DFT results

| Compound | Space group | Method | Result | measured |
|---|---|---|---|---|
| Sc3MnCo8 | R3m | r2SCAN meta-GGA | states at the Fermi level per eV per atom of its element (Sc 3d) 0.44; states at the Fermi level per eV per atom of its element (Mn 3d) 0.30; states at the Fermi level per eV per atom of its element (Co 3d) 1.23 | - |
| La2Ir7 | P63/mmc | r2SCAN meta-GGA | electrons per atom (filled shells, La 5d) 2.2; band centre from the Fermi level (filled shells, La 5d) -2.92 eV; electrons per atom (filled shells, La 4f) 0.2; band centre from the Fermi level (filled shells, La 4f) -1.83 eV; electrons per atom (filled shells, Ir 5d) 7.9; band centre from the Fermi level (filled shells, Ir 5d) -2.94 eV | - |
| Sr2MnTaO6 | C2/m | r2SCAN+U | field gradient Vzz (Ta) -2.75 ×10²¹ V/m²; field gradient's asymmetry (Ta) 0.20; quadrupole coupling size (Ta) 211 MHz; highest NQR line (Ta) 44.9 MHz | - |
| SrPdBi | P-6m2 | r2SCAN+rVV10 | plasma frequency 4.56 eV; rms Fermi velocity 7.01 ×10⁵ m/s; resistivity times mean free path 17.1 ×10⁻¹⁶ Ω m²; lowest plasma frequency 4.37 eV; highest plasma frequency 4.92 eV; resistivity times mean free path along best axis 13.3 ×10⁻¹⁶ Ω m² | - |
| Ti2TeS2 | P21/m | r2SCAN meta-GGA | formation energy -1.4 eV/atom | - |
| HfPd2Bi | P4/mmm | r2SCAN meta-GGA | reflectance (450 nm) 48 %; reflectance (550 nm) 50 %; reflectance (633 nm) 57 %; reflectance (650 nm) 57 % | - |
| Sc3IrO | R-3c | r2SCAN meta-GGA | states at the Fermi level per eV per atom of its element (Sc 3d) 1.07; states at the Fermi level per eV per atom of its element (Ir 5d) 0.39; states at the Fermi level per eV per atom of its element (O 2p) 0.026 | - |
| Na3CuO2 | Ibam | r2SCAN meta-GGA | energy above hull 7 meV/atom; cohesive energy 3.37 eV/atom; density 3.39 g/cm³ | - |
| RuSiP3O11 | R-3c | r2SCAN meta-GGA | largest spin moment within a sphere 0.65 μB; mean spin splitting in the top 1 eV of filled states 0.001 eV; mean spin splitting in the bottom 1 eV of empty states 0.00 eV; best other order less best altermagnet 0.1 meV per magnetic atom | ordered moment 0.35 μB (for Ru, at 0.08 K, by neutron diffraction, on a powder) |
| CsBeI3 | C2/m | r2SCAN+rVV10 | electron mass (along b) 0.77 m_e; electron mass (at 22° from the normal to the ab plane) 1.2 m_e; electron mass (at 4° from [10−1]) 2.3 m_e | - |
| LiThBr5 | C2/c | r2SCAN+rVV10 shifted to the HSE06 gap | onset of direct absorption at 1 per μm 4.94 eV; calculated onset above band gap 0.01 eV; onset of direct absorption at 10 per μm 5.17 eV; direct absorption at 589 nm 0.00 per μm; efficiency of an ideal solar cell 0.5 μm thick by direct absorption 0.0 % | - |
| SrGdCuSe2S | Cmcm | r2SCAN meta-GGA | electron mass (along a) 0.34 m_e; electron mass (along b) 0.80 m_e; electron mass (along c) 1.6 m_e | - |